## InGaAs2 (#115), in the InGaSb2 lattice
PET-OMat-S (machine-learned potential) results
elastic stiffness constant C44: 23.94 GPa
Voigt-Reuss-Hill Poisson ratio ν_VRH: 0.016
longitudinal wave speed c_L in a polycrystal: 3.242 km s⁻¹
isotropic aggregate V_S: 2.274 km s⁻¹
Debye temperature from elastic constants: 228.6 K

## rock-salt SnSb (Fm-3m)
PBE results
elastic stiffness constant C44: 15.05 GPa
Voigt-Reuss-Hill Poisson ratio ν_VRH: 0.286
longitudinal wave speed c_L in a polycrystal: 3.554 km s⁻¹
isotropic aggregate V_S: 1.944 km s⁻¹
Debye temperature from elastic constants: 208.5 K
measured: SnSb (rhombohedral, incommensurately modulated superlattice, R-3m): Debye temperature = 208 K (calorimetric, specific heat)

## YAlN2 (#156)
PET-OMat-S+D3(BJ) (machine-learned potential) results
elastic stiffness constant C44: 17.21 GPa
Voigt-Reuss-Hill Poisson ratio ν_VRH: 0.393
longitudinal wave speed c_L in a polycrystal: 6.226 km s⁻¹
isotropic aggregate V_S: 2.619 km s⁻¹
Debye temperature from elastic constants: 364.6 K

## NdFeCuSi3 (#187)
PET-OMat-S (machine-learned potential) results
elastic stiffness constant C44: 67.67 GPa
Voigt-Reuss-Hill Poisson ratio ν_VRH: 0.282
longitudinal wave speed c_L in a polycrystal: 5.759 km s⁻¹
isotropic aggregate V_S: 3.171 km s⁻¹
Debye temperature from elastic constants: 426.2 K

## Ge9Si (#119)
GFN1-xTB (tight binding) results
elastic stiffness constant C44: 40.55 GPa
Voigt-Reuss-Hill Poisson ratio ν_VRH: 0.287
calculated Vickers hardness (empirical relation): 5.155 GPa
longitudinal wave speed c_L in a polycrystal: 4.936 km s⁻¹
isotropic aggregate V_S: 2.698 km s⁻¹
Debye temperature from elastic constants: 309.9 K

## MoSiC2 (R3m)
PET-MAD-S 1.6 (machine-learned potential) results
elastic stiffness constant C44: 81.93 GPa
Voigt-Reuss-Hill Poisson ratio ν_VRH: 0.283
longitudinal wave speed c_L in a polycrystal: 8.190 km s⁻¹
isotropic aggregate V_S: 4.506 km s⁻¹
Debye temperature from elastic constants: 662.3 K

## AgYS2 (#166)
PET-MAD-S 1.6 (machine-learned potential) results
elastic stiffness constant C44: 8.36 GPa
Voigt-Reuss-Hill Poisson ratio ν_VRH: 0.388

## Mg4SnGe (#123)
revPBE results
elastic stiffness constant C44: 32.55 GPa
Voigt-Reuss-Hill Poisson ratio ν_VRH: 0.214
longitudinal wave speed c_L in a polycrystal: 5.081 km s⁻¹
isotropic aggregate V_S: 3.064 km s⁻¹
Debye temperature from elastic constants: 346.6 K

## CdAlS2F (#123)
PET-MAD-S 1.6 (machine-learned potential) results
elastic stiffness constant C44: 32.49 GPa

## Na2ZnTaO4 (#187)
SevenNet-l3i5 (machine-learned potential) results
elastic stiffness constant C44: 21.10 GPa
Voigt-Reuss-Hill Poisson ratio ν_VRH: 0.390

## Li3In (#225), in the Li3Hg lattice
PBEsol results
elastic stiffness constant C44: 31.47 GPa
Voigt-Reuss-Hill Poisson ratio ν_VRH: 0.272
longitudinal wave speed c_L in a polycrystal: 4.104 km s⁻¹
isotropic aggregate V_S: 2.298 km s⁻¹
Debye temperature from elastic constants: 297.7 K

## Sr2ZrNbO6 (P4/mmm)
MACE-MPA-0 (machine-learned potential) results
elastic stiffness constant C44: 58.75 GPa

## RuCuNi (#107)
PET-OMat-S (machine-learned potential) results
elastic stiffness constant C44: 124.6 GPa
Voigt-Reuss-Hill Poisson ratio ν_VRH: 0.320
longitudinal wave speed c_L in a polycrystal: 5.486 km s⁻¹
isotropic aggregate V_S: 2.824 km s⁻¹
Debye temperature from elastic constants: 408.7 K

## Cd3SeTe2 (#156)
PET-OMAD-S (machine-learned potential) results
elastic stiffness constant C44: 12.16 GPa
Voigt-Reuss-Hill Poisson ratio ν_VRH: 0.353
longitudinal wave speed c_L in a polycrystal: 3.284 km s⁻¹
isotropic aggregate V_S: 1.566 km s⁻¹
Debye temperature from elastic constants: 164.9 K

## TaMoC2 (#123)
SevenNet-0 (machine-learned potential) results
elastic stiffness constant C44: 45.42 GPa
Voigt-Reuss-Hill Poisson ratio ν_VRH: 0.397
longitudinal wave speed c_L in a polycrystal: 5.826 km s⁻¹
isotropic aggregate V_S: 2.405 km s⁻¹
Debye temperature from elastic constants: 365.2 K

## AgCuPdAl (#216)
PBEsol results
elastic stiffness constant C44: 87.15 GPa
Voigt-Reuss-Hill Poisson ratio ν_VRH: 0.403